{"compound": "alpha-Ga2O3", "space_group": "R-3c", "system": "at 1.5 GPa", "observed": "Ga2O3 (C2/m) at ambient pressure: volume = 10.44 Å³/atom (273 K, diffraction)", "method": "DFT-PBE", "cell volume per atom [A^3/atom]": 10.0}
{"compound": "Cu₃NbO₄", "space_group": "No. 215", "method": "DFT-PBEsol", "remark": "without LO-TO splitting", "top zone-centre optical mode [cm-1]": 692}
{"compound": "MgO", "observed": "shear modulus = 130 GPa, Young's modulus = 310 GPa (ceramic, typical value), C11 = 286 GPa (single crystal, 293 K, ultrasonic), C12 = 95.4 GPa (single crystal, 298 K), C44 = 148 GPa (single crystal, 293 K, ultrasonic), Poisson's ratio = 0.173 (isotropic-solid value)", "method": "rigid-ion Morse (force field)", "arithmetic mean of the Voigt and Reuss shear moduli [GPa]": 101.0, "E_Hill [GPa]": 252.6, "C11 [GPa]": 295.4, "C12 [GPa]": 105.2, "C44 [GPa]": 105.1, "ν_VRH": 0.250}
{"compound": "Li₆CdCl₈", "space_group": "No. 225", "method": "DFT (LDA)", "cell volume per atom [A^3/atom]": 17.0}
{"compound": "Nb₂O₅", "space_group": "No. 10", "observed": "density = 4.55 g/cm³ (H-Nb2O5), a = 21.08, b = 3.83, c = 19.33 Å (298 K, powder X-ray diffraction, on the paper's own axes)", "method": "DFT (r2SCAN)", "density [g/cc]": 4.567, "nearest-neighbor distance averaged over all atoms [Å]": 1.923, "lattice parameter a [Å]": 3.833, "cell parameter along the b axis [Å]": 3.853, "c-axis lattice parameter [Å]": 6.783, "∠(a, c) of the conventional cell [degrees]": 105.2}
{"compound": "zinc-blende ZnS", "system": "at a pressure of 3 GPa", "observed": "ZnS (F-43m) at ambient pressure: highest zone-centre phonon = 277 cm⁻¹ (Raman scattering at room temperature)", "method": "DFT-PBEsol", "remark": "without LO-TO splitting", "top zone-centre optical mode [cm-1]": 297}
{"compound": "elpasolite (K₂NaAlF₆)", "system": "biaxially strained by +1% in the (111) plane", "method": "PBE+D3(BJ)", "electron band mass [mₑ]": 0.54}
{"compound": "PbZrBr₆", "system": "2D sheet, biaxial strain ε∥ = -3%", "method": "HSE06@PBE", "calculated direct band gap [eV]": 3.968}